Simulation summary

Q: What does PET-OMAD-S (machine-learned potential) give for alpha′-InAg3 in Pm-3m (-0.8% biaxial strain in the (111) plane) (remark: without LO-TO splitting)?
A: The highest Γ-point phonon frequency is 161 cm⁻¹.

Q: What does PBE+D3(BJ) give for W3S5Se in Cm (+1% biaxial strain in the (001) plane) (remark: without LO-TO splitting)?
A: The highest Γ-point phonon frequency is 419 cm⁻¹.

Task: estimate the DFT (r2SCAN) result for Al3Ga3As5Sb in P3m1 (+2% biaxial strain in the (0001) plane, other dimensions held) (remark: without LO-TO splitting).
Answer: highest Γ-point phonon frequency 369 cm⁻¹

Q: What does DFT (PBEsol) give for a sheet of MoSTe (remark: without LO-TO splitting)?
A: The highest Γ-point phonon frequency is 417 cm⁻¹.

Task: estimate the DFT (PBEsol) result for Mo2TaCN2 in P-6m2 (remark: without LO-TO splitting).
Answer: highest Γ-point phonon frequency 683 cm⁻¹

Task: estimate the PET-OMAD-S (machine-learned potential) result for InBN2 in P3m1 (remark: without LO-TO splitting).
Answer: highest Γ-point phonon frequency 1132 cm⁻¹

Q: What does rev-vdW-DF2 give for Al2CTe in R3m (+1.5% shear strain between [1-100] and [0001]) (remark: without LO-TO splitting)?
A: The highest Γ-point phonon frequency is 677 cm⁻¹.

Task: estimate the PET-MAD-S 1.6 (machine-learned potential) result for In2B3N5 in C2 (remark: without LO-TO splitting).
Answer: highest Γ-point phonon frequency 1206 cm⁻¹

Task: estimate the DFT (PBE) result for SnO2 in I41/amd (on the lattice of TiO2) (remark: without LO-TO splitting).
Answer: highest Γ-point phonon frequency 939 cm⁻¹
Experiment gives unstrained SnO2 (rutile (cassiterite), P42/mnm) a highest zone-centre phonon of 773 cm⁻¹ (Raman).

Task: estimate the optB88-vdW result for CdSiN2 in P3m1 (on the lattice of ZnSiN2) (remark: without LO-TO splitting).
Answer: highest Γ-point phonon frequency 1216 cm⁻¹

Q: What does DFT (PBE) give for PbFCl in P63/mmc (-1% uniaxial strain along [0001]) (remark: without LO-TO splitting)?
A: The highest Γ-point phonon frequency is 237 cm⁻¹.

Task: estimate the rigid-ion Morse (force field) result for Ba4Zr3SnO12 in P4/mmm (+1% biaxial strain in the (001) plane) (remark: without LO-TO splitting).
Answer: highest Γ-point phonon frequency 837 cm⁻¹

Task: estimate the DFT (PBEsol) result for CsGeI2Br in Pmmm (-1% biaxial strain in the (001) plane) (remark: without LO-TO splitting).
Answer: highest Γ-point phonon frequency 142 cm⁻¹

Q: What does DFT (r2SCAN) give for AlIn3P4 in P-43m (-1.2% biaxial strain in the (001) plane) (remark: without LO-TO splitting)?
A: The highest Γ-point phonon frequency is 404 cm⁻¹.

Task: estimate the DFT (PBE) result for a nanosheet of tungsten(IV) selenide (on the lattice of WS2) (remark: without LO-TO splitting).
Answer: highest Γ-point phonon frequency 308 cm⁻¹

Task: estimate the vdW-DF2 result for Tl2SbBi in P4/mmm (at 6 GPa) (remark: without LO-TO splitting).
Answer: highest Γ-point phonon frequency 83 cm⁻¹